According to LDA, Au3P2 in P-4m2 (remark: doubtful: it includes the strain energy of another functional's geometry) has an energy of formation of 0.2 eV/atom. At the GGA-PBEsol level, LiZnBiF6 in P3 shows an energy of formation of -2.4 eV/atom. According to r²SCAN, LaAgW2O8 in I-4 has an energy of formation of -2.5 eV/atom. According to MS1, Ca2HfOS3 in Immm has an energy of formation of -2.3 eV/atom. At the HSE level, monoclinic Rb4K4Se3S in Pm, no. 6 shows an energy of formation of -1.2 eV/atom. At the r²SCAN level, rhombohedral BaZn in R-3m, no. 166 shows an energy of formation of -0.2 eV/atom. According to r²SCAN, tetragonal MgY2Rh in P4/mmm, no. 123 has an energy of formation of -0.5 eV/atom. According to HSE, MgTiAg4 in Cmmm has an energy of formation of 0.0 eV/atom. At the vdW-DF2 level, B2NP in P-4m2 shows an energy of formation of -0.3 eV/atom. At the SevenNet-0 (machine-learned potential) level, Zr2W3Al in R-3m shows an energy of formation of -0.3 eV/atom. At the HSE level, HfPd in P21/m shows an energy of formation of -0.8 eV/atom. When HfPd (Cmcm) is measured, the formation enthalpy is -134.8 kJ/mol (high-temperature mixing calorimetry at 1400 K). According to HSE, tetragonal AgCuZnAl in P4mm, no. 99 (remark: doubtful: it includes the strain energy of another functional's geometry) has an energy of formation of -0.1 eV/atom.